Calculated properties

* palladium selenide Pd4Se (space group P-42_1c), uniaxial strain ∥ [001]: +2.4%: LAK density of states N(E) averaged over approximately EF ± 0.2 eV 0.464 states/eV per atom
* NiPt (space group R-3m), on the lattice of RuPt: DFT (LDA) density of states N(E) averaged over approximately EF ± 0.2 eV 1.769 states/eV per atom, average vF 2.679 10⁵ m/s, DOS spin polarization near EF -66.63 %, maximum local spin moment 0.786 μ_B [experiment: unstrained Ni0.5Pt0.5 (alloy, Fm-3m): ordered moment = 0.28 μB (for Ni, magnetic diffuse neutron scattering)]
* SrMgSn3 intermetallic (space group I-4m2): DFT-r2SCAN density of states N(E) averaged over approximately EF ± 0.2 eV 0.418 states/eV per atom
* HfCuAl intermetallic (space group P4/nmm): DFT-HSE06 density of states N(E) averaged over approximately EF ± 0.2 eV 0.458 states/eV per atom
* Mo (space group Pm-3n): DFT-r2SCAN density of states N(E) averaged over approximately EF ± 0.2 eV 0.515 states/eV per atom, GH 101.4 GPa, Hill-averaged Young's modulus 270.1 GPa, C11 507.1 GPa, C12 147.9 GPa, C44 67.78 GPa [experiment: Mo (Im-3m): shear modulus = 122.9 GPa; Mo (bcc, Im-3m): Young's modulus = 330 GPa (293 K)]
* MgNi2Al intermetallic (space group P4/mmm): mBEEF density of states N(E) averaged over approximately EF ± 0.2 eV 0.522 states/eV per atom, average vF 4.978 10⁵ m/s
* V3Zn intermetallic (space group Pm-3n): WC density of states N(E) averaged over approximately EF ± 0.2 eV 1.849 states/eV per atom
* RuCu3 intermetallic (space group Pmmm): HISS density of states N(E) averaged over approximately EF ± 0.2 eV 0.370 states/eV per atom, average vF 6.800 10⁵ m/s
* WRuAl2 intermetallic (space group I4/mmm), at the lattice parameters of WRuNi2: SOGGA density of states N(E) averaged over approximately EF ± 0.2 eV 0.574 states/eV per atom, average vF 6.335 10⁵ m/s
* Zn3Ir (space group I4/mmm), on the lattice of Zn3Al: TM density of states N(E) averaged over approximately EF ± 0.2 eV 0.388 states/eV per atom, average vF 6.566 10⁵ m/s
* Ti2CGe MAX phase (space group P63/mmc): r2SCAN+D3(BJ)-ATM density of states N(E) averaged over approximately EF ± 0.2 eV 0.380 states/eV per atom
* W2TaAl3 intermetallic (space group Cmmm): DFT-PBEsol density of states N(E) averaged over approximately EF ± 0.2 eV 0.507 states/eV per atom, GH 88.20 GPa, Hill-averaged Young's modulus 229.7 GPa, Poisson's ratio (Voigt–Reuss–Hill average) 0.302, longitudinal sound velocity vl (polycrystalline) 5.252 km/s, aggregate shear-wave velocity VS 2.798 km/s
* magnesium zirconium nitride MgZr3N (space group Pmmm): DFT-HSE06 density of states N(E) averaged over approximately EF ± 0.2 eV 0.347 states/eV per atom
* tantalum niobium hafnium carbide TaNb2HfC4 (space group P3m1): DFT-r2SCAN density of states N(E) averaged over approximately EF ± 0.2 eV 0.475 states/eV per atom
* TiRh3 intermetallic (space group Pm-3m), uniaxial strain ∥ [111]: +1.5%: MS2 density of states N(E) averaged over approximately EF ± 0.2 eV 0.783 states/eV per atom, average vF 4.381 10⁵ m/s
* europium manganese antimonide EuMn2Sb2 (space group P3m1): DFT-PBEsol (remark: doubtful) density of states N(E) averaged over approximately EF ± 0.2 eV 1.046 states/eV per atom
* yttrium nickel gold carbide Y2NiAuC (space group P4/mmm), at the lattice parameters of Y2NiCuC: DFT-PBEsol density of states N(E) averaged over approximately EF ± 0.2 eV 0.635 states/eV per atom, maximum local spin moment 0.000 μ_B, orientationally averaged unscreened plasma frequency 4.602 eV, ħω_p,ab 4.051 eV, ħω_p,c 5.543 eV, ρ0λ averaged over transport directions 11.32 10⁻¹⁶ Ω m²
* ZnLaSn intermetallic (space group I4/mmm), at the lattice parameters of MgLaSn: MS-PBEl (remark: doubtful: the average over energy may be far from the value at the Fermi level itself, and can even change the other way) density of states N(E) averaged over approximately EF ± 0.2 eV 0.409 states/eV per atom
* D022 Pt3V (space group I4/mmm), biaxially strained by +3% in the (100) plane: DFT-PBEsol density of states N(E) averaged over approximately EF ± 0.2 eV 0.911 states/eV per atom, average vF 3.213 10⁵ m/s, DOS spin polarization near EF 26.48 %, maximum local spin moment 0.584 μ_B, E_strain 24.43 meV atom⁻¹, mean in-plane stress σ∥ (positive = tensile) 8.672 GPa [experiment: unstrained Pt3V (phase not stated): ordered moment = 1 μB (for V, 1.7 K, atomically ordered)]
* chromium diarsenide (space group C2/m): DFT-PBEsol density of states N(E) averaged over approximately EF ± 0.2 eV 0.449 states/eV per atom
* Zr5RuAl4 intermetallic (space group P4/mmm): r2SCAN+D3(BJ) density of states N(E) averaged over approximately EF ± 0.2 eV 0.673 states/eV per atom
* hafnium germanide HfGe (space group Cmcm): vdW-DF-cx density of states N(E) averaged over approximately EF ± 0.2 eV 0.333 states/eV per atom
* TiRuAl4 intermetallic (space group Cmmm): MS1 density of states N(E) averaged over approximately EF ± 0.2 eV 0.333 states/eV per atom
* Mg6CuAg intermetallic (space group I4/mmm): r2SCAN+rVV10 density of states N(E) averaged over approximately EF ± 0.2 eV 0.301 states/eV per atom